First-principles data

Formula	Symmetry	System	Functional	Remark	Result	lab value
Ge2SSe	Pmc21	sheet, 2 layers	rVV10	-	average distance from each atom to its closest neighbor 2.509 Å; thickness t measured between outermost atomic centres 8.139 Å; mean layer spacing 5.511 Å	-
WMoN2	Imm2	(100) surface, 4.3 Å film	optB88-vdW	-	electronic DOS in a window of about ±0.2 eV centered on the Fermi energy 0.680 states/eV per atom	-
Zr4CrN5(010) surface	Immm	9.0 Å thin film	HSE06	-	maximum site-projected spin moment 2.984 μB	-
TiTaAl6	P4/mmm	neutral aluminum vacancy (next to 8 Al and 4 Ta), calculated in a cell of 32 atoms	PBEsol	-	electronic DOS in a window of about ±0.4 eV centered on the Fermi energy 0.438 states/eV per atom	-
Hg2ZnTe3	Imm2	-	rSCAN	doubtful: it includes the strain energy of another functional's geometry	formation energy -0.3 eV/atom	-
ordered GeS0.5Se0.25Te0.25	Pm	two-dimensional structure, 2-layer slab	rev-vdW-DF2	doubtful	CBM depth below vacuum 3.8 eV	-
Ga2AlAs3	Imm2	(010) surface, 12.2 Å film	HSE06@PBE	-	valence band maximum below the vacuum level 5.5 eV	-
ScVGe2Si2(010) surface	Amm2	3.6 Å thin film	PBEsol	-	average distance from each atom to its closest neighbor 2.499 Å; z_max − z_min of the slab's atomic positions 4.422 Å; separation of the closest pair of atoms 2.410 Å	-
ordered Sn0.25Ge0.75Te(010) surface	Cm	6.3 Å thin film	PBEsol	-	CBM depth below vacuum 4.3 eV	-
ordered AgAl0.5Ga0.5Te2	I-4	neutral aluminum vacancy, 32-atom cell, chemical potentials of the pure elements	PET-OMat-S (machine-learned potential)	-	E_f 2.6 eV	-
wurtzite SiC(11-20) surface	-	9.3 Å layer with hydrogen surface passivation	MACE-MPA-0 (machine-learned potential)	-	E_surf with the bulk solid and H2 molecules as reference states -0.378 J/m2	-
SnCdSeTe	R3m	neutral selenium vacancy, calculated in a cell of 28 atoms	PBEsol	-	electronic DOS in a window of about ±0.4 eV centered on the Fermi energy 0.250 states/eV per atom	-
high-temperature clinoenstatite (MgSiO3)	C2/c	(001)-oriented surface, 9.8 Å thin film	r²SCAN	-	CBM depth below vacuum 2.7 eV	-
tetragonal BaO2(001) surface	-	3.5 Å thin film	MS2	doubtful: it includes the strain energy of another functional's geometry	γ_surf 0.3 J/m2	-
RuNi2AgAl4	P4/mmm	-	LDA	-	lattice constant a 4.138 Å; unit-cell parameter c 5.954 Å	-
wurtzite AlAs(11-20) surface	-	8.0 Å thin film	RPBE	-	CBM depth below vacuum 3.6 eV	AlAs (F-43m): electron affinity = 3.5 eV (approximate value)
GeSc2Te4	I-4m2	(100) surface, 8.7 Å film	MACE-MPA-0 (machine-learned potential)	-	γ_surf 0.2 J/m2	-
Nb2MoN3	P-6m2	tantalum at the niobium position, 1 out of 8	r²SCAN	doubtful: it includes the strain energy of another functional's geometry	ΔE_sub 0.1 eV	-
delafossite PdCoO2	R-3m	-	r²SCAN	-	formation energy -1.1 eV/atom	-
ordered Hf0.5Ti0.5NBr0.25Cl0.75	Pm	-	PBE+D3(BJ)	-	volume 18 Å^3/atom	-
ordered CdS0.5Te0.5(11-20) surface	P3m1	4.3 Å thin film	LDA	-	γ_surf 0.3 J/m2	-
ordered RbCl0.5I0.5	P4/mmm	sulfur at the chlorine position, 1 out of 8	r²SCAN	-	net spin magnetisation per cell 1 μB; maximum site-projected spin moment 0.488 μB	-
CuAu-ordered GaSb0.5As0.5	P-4m2	-	rev-vdW-DF2	-	enthalpy of mixing ΔH_mix from the F-43m end members GaSb and GaAs 29.86 meV/atom	-
ordered Si0.25Ge0.75C	P-43m	-	r2SCAN+D3(BJ)	-	enthalpy of mixing ΔH_mix from the F-43m end members SiC and GeC 4.593 meV/atom	-
VNbSe5	P2/m	-	r²SCAN	-	electronic DOS in a window of about ±0.4 eV centered on the Fermi energy 0.440 states/eV per atom	-
beta-RuP4(001) surface	-	18.6 Å thin film	LDA	-	theoretical VBM–CBM gap 0.4 eV	bulk RuP4 (h, triclinic, P-1): band gap = 0.64 eV (powder, 400 to 550 K, thermal gap, twice the resistivity activation energy, resistivity vs temperature)
orthorhombic GeS	-	two-dimensional structure, 1 ML	HSE06@PBE	-	valence band maximum below the vacuum level 5.4 eV	GeS (orthorhombic layered, Pnma): ionisation energy = 5.74 eV (XPS)
zinc-blende CdTe	-	-	PBE	-	volume 36 Å^3/atom	volume = 34.01 Å³/atom (diffraction)
zinc-blende GaSb	-	neutral gallium vacancy, Sb-rich limit, 32-atom supercell	PBE	doubtful	E_f 1.2 eV	-
L11 PtCu(10-10) surface	-	6.3 Å thin film	MEAM (force field)	-	γ_surf 1.7 J/m2	-
beta′-MoO3	-	-	r²SCAN	-	lattice constant a 7.190 Å; cell parameter along the b axis 7.620 Å; unit-cell parameter c 10.53 Å	a = 7.425 Å (neutron powder diffraction, on the paper's own axes)
HfTa3C4	Pm-3m	nitrogen at the carbon position (next to 6 Ta), 1 out of 16	r²SCAN	doubtful	ΔE_sub -1.1 eV	-